Calculated properties

When Cr2Tl in I4/mmm (+3% biaxial strain in the (001) plane, other dimensions held) is calculated with GGA-PBE, the N(E) within ~0.2 eV of E_F is 1.087 states/eV per atom, the Fermi velocity averaged over the Fermi surface is 2.730 10⁵ m/s, the elastic strain energy is 26.76 meV/atom and the avg. in-plane stress (+ = tension) is 9.007 GPa.

When Nb₆CP₅ in P2/m is calculated with GGA-PBEsol, the V/N is 15 Å^3/atom.

When Cs₂NaLaCl₆ in P4/mmm (at 8 GPa) is calculated with DFT-LDA, the electron effective mass m* is 0.99 m0.

We ran revPBE on TiNi₃GeSi₃ in Pm and found that its N(E) within ~0.2 eV of E_F is 0.539 states/eV per atom.

When SiO₂ in C222₁ ((001)-plane biaxial strain: +1%) is calculated with r²SCAN (remark: doubtful), the out-of-plane strain normal to (001) is 0.091 %.

We ran rev-vdW-DF2 on ReMoO₆ in P4/mmm (uniaxial strain ∥ [100]: +2%, transverse dimensions constant) and found that its N(E) within ~0.2 eV of E_F is 0.159 states/eV per atom.

We ran SevenNet-l3i5 (machine-learned potential) on BaSr₂Zr₃O₉ in P4/mmm and found that its lowest optical phonon frequency at Γ (imaginary shown as negative) is -71.21 cm-1.

When h-BN-type MgO ((112̄0)-plane biaxial strain: -0.8%) is calculated with rigid-ion Morse (force field), the V/N is 11 Å^3/atom. Experiment gives unstrained MgO (Fm-3m) a volume of 9.35 Å³/atom (300 K, diffraction).

When SrMg₂N₂ in P4mm (uniaxial strain ∥ [100]: -1.5%, transverse dimensions constant) is calculated with AM05, the calculated smallest valence-to-conduction band gap at the same k-point is 1.426 eV.

We ran GGA-PBE on AuAg₂In₂ in Aea2 (remark: doubtful) and found that its N(E) within ~0.2 eV of E_F is 0.377 states/eV per atom.

We ran GGA-PBEsol on InAlN₂ in P3m1 (remark: without LO-TO splitting) and found that its maximum zone-center phonon frequency (no LO-TO splitting) is 707 cm-1.

We ran GGA-PBE on HfCrN₂ in P4/mmm and found that its N(E) within ~0.2 eV of E_F is 0.350 states/eV per atom, its Fermi velocity averaged over the Fermi surface is 5.737 10⁵ m/s, its spin polarization ratio near the Fermi energy is 23.07 % and its largest local magnetic moment (spin contribution) is 2.741 μ_B.

When TiWO₅ in Pmn2₁ ((001)-plane biaxial strain: +2.4%) is calculated with GGA-PBE, the calculated smallest valence-to-conduction band gap at the same k-point is 2.064 eV.

When Nb₂AlC MAX phase in P6₃/mmc is calculated with r²SCAN, the V/N is 15 Å^3/atom.

We ran rVV10 on SnGe₇Te₈ in Cm and found that its ρ is 5.709 g/cm³, its average nearest-neighbor distance ⟨d_NN⟩ is 2.887 Å, its cell length a is 8.886 Å, its b is 8.648 Å, its lattice parameter c is 12.47 Å and its β angle of the conventional unit cell is 90.18 °.

We ran DFT-LDA on InAl₂AsSb₂ in I4̄m2 and found that its hole effective mass (harmonic mean over directions) is 0.100 m0.